Computed values

crystal & symmetry & system & method & remark & result & experiment \\
\hline
Nb2Ni & P4/nmm & - & r2SCAN+rVV10 & - & density of states within about 0.4 eV of the Fermi level 0.867 states/eV per atom & - \\
UO₃ & P2₁2₁2₁, orthorhombic & (100) face, 13.0-Å-thick slab & r2SCAN+rVV10 & - & calculated smallest direct gap 2.027 eV & bulk UO3 (P21): band gap = 2.17 eV (experimental value quoted from Idriss) \\
In₂Sn₅ & Immm, orthorhombic & (100) face, 8.4-Å-thick slab & r2SCAN & doubtful: it includes the strain energy of another functional's geometry & surface energy 0.30 J/m² & - \\
Ta₄Nb₂C₃ & P3m1, trigonal & nitrogen incorporated on the carbon sublattice (NC) (site 1 of 3), 1 in every 12 substituted & r2SCAN & - & substitution energy -0.78 eV & - \\
Sc8SnGe3Se4 & R-3m & - & PET-OMAD-S (machine-learned potential) & - & volume 20.6 Å³ per atom & - \\
RhAuCu₄ & F4̄3m, cubic & neutral vacant copper site (VCu), relative to the pure elements, supercell of 24 atoms & PET-OMat-S (machine-learned potential) & - & formation energy 0.51 eV & - \\
MgZn₄O₅ & Immm, orthorhombic & (010) face, 6.4-Å-thick slab & HISS & - & electron affinity 2.62 eV & Zn0.8Mg0.2O (P63mc): electron affinity = 3.7 eV (film, UPS and UV-vis Tauc gap) \\
L12 NbRu₃ & - & chromium incorporated on the niobium sublattice (CrNb), 1 in every 8 substituted & PBEsol & - & density of states within about 0.4 eV of the Fermi level 1.055 states/eV per atom & - \\
Mg4Pt5Sn6 & Cm & neutral Pt vacancy (site 1 of 5), 45-atom cell, from the pure elements & HSE06 & doubtful: it includes the strain energy of another functional's geometry & formation energy 2.43 eV & - \\
Cd4SnS4Se & R3m & neutral Cd-on-S antisite (site 1 of 4), 30-atom cell & r2SCAN+SOC & - & density of states within about 0.4 eV of the Fermi level 0.202 states/eV per atom & - \\
Sr2CuP2O8 & C2/m & - & HISS & not the ground state & calculated band gap 4.76 eV & - \\
Ti₆N & P3̄1m, trigonal & - & PET-OMat-S (machine-learned potential) & - & shear modulus (Hill average) 66.20 GPa; Young's modulus (Hill average) 168.6 GPa; elastic constant C11 207.6 GPa; elastic constant C12 82.81 GPa; elastic constant C13 77.29 GPa; elastic constant C33 228.5 GPa & - \\
Ba₂TiMoO₆ & Fm3̄m, cubic & neutral vacant molybdenum site (VMo), simulation box of 40 atoms & vdW-DF3-opt2 & doubtful & density of states within about 0.4 eV of the Fermi level 0.123 states/eV per atom & - \\
MgSc₂Au₂ & P4/mbm, tetragonal & - & PET-OMat-S (machine-learned potential) & - & formation energy -0.72 eV per atom & - \\
LiBeSb & Cmc21 & Cd substituting for Li, 1 in 8 & PBEsol & - & substitution energy 2.38 eV & - \\
KZrTe₂ & R3m, rhombohedral & bromine incorporated on the tellurium sublattice (BrTe) (site 2 of 2), 1 in every 14 substituted & PBEsol & doubtful: the cells may differ in a second way, such as a distortion that only some of them made, so their differences needn't come from the stated change & density of states within about 0.4 eV of the Fermi level 0.448 states/eV per atom & - \\
Nb2CrRuN2 & P4mm & (110) surface, 4.3 Å film & HSE06 & - & calculated band gap 0.00 eV & - \\
LaBiO2I2 & P4mm & - & r2SCAN+rVV10 & - & onset of strong absorption (10 per μm) 3.393 eV; reflectance at 589 nm 20.52 %; refractive index at 589 nm 2.656; extinction coefficient at 589 nm 0.000; refractive index at 193 nm 1.689; extinction coefficient at 193 nm 1.460 & - \\
Cs₃ScF₆ & Fm3̄m, cubic & - & PBEsol & - & formation energy -3.30 eV per atom & - \\
Cs4Cl3Br & I4/mmm & - & PBEsol & doubtful & hole mass (harmonic mean over directions) 1.417 m_e & - \\
Ca₂AuO₂Br & R3̄m, rhombohedral & neutral gold-on-bromine antisite defect (AuBr), relative to the pure elements, supercell of 24 atoms & PBEsol & - & formation energy 3.43 eV & - \\
Hf₂S & P6₃/mmc, hexagonal & rhenium incorporated on the hafnium sublattice (ReHf), 1 in every 16 substituted & HSE06 & - & density of states within about 0.4 eV of the Fermi level 0.221 states/eV per atom & - \\
Ag₂SnSTe₂ & Cmc2₁, orthorhombic & (100) face, 13.2-Å-thick slab & TASK & - & ionization potential 5.07 eV & - \\
TiTaMo₄ & Cmmm, orthorhombic & - & r2SCAN & - & lattice constant a 4.469 Å; lattice constant b 9.612 Å; lattice constant c 4.467 Å & - \\
Mg4NiCu2 & R-3m & (0001) surface, 7.0 Å film & r2SCAN & - & calculated band gap 0.00 eV & - \\
Ti₂IrO₅ & C2/m, monoclinic & - & HSE06 & - & calculated band gap 0.00 eV & - \\
NbIr2 & I41/amd & - & N12 & - & density of states within about 0.4 eV of the Fermi level 0.634 states/eV per atom & - \\
MgCd₄Se₅ & - & film with its surfaces parallel to the (010) planes, slab thickness ca. 9 Å, Miller indices {110} in the underlying cubic lattice, S substitution at the outermost Se positions & HISS & - & calculated smallest direct gap 3.005 eV & - \\
Sr2ScPd7P3 & I-4m2 & neutral P vacancy (4-fold site), 26-atom cell & PBEsol & - & density of states within about 0.4 eV of the Fermi level 0.430 states/eV per atom & - \\
Ta₂V₃Ni & R3̄m, rhombohedral & molybdenum incorporated on the tantalum sublattice (Mo_Ta), 1 in every 8 substituted & optB88-vdW & doubtful: it includes the strain energy of another functional's geometry & substitution energy 0.37 eV & - \\
Ta₂Mo₉ & P1̄, triclinic & - & EAM (force field) & - & volume 16.0 Å³ per atom & - \\
GaS & R3̄m, rhombohedral & hafnium incorporated on the gallium sublattice (HfGa), 1 in every 14 substituted & rVV10 & - & calculated widest gap near the Fermi level 0.702 eV; calculated gap between filled and empty levels 0.000 eV & GaS (3-layer polytype, R-3m): band gap = 2.55 eV (film, room-temperature photoluminescence) \\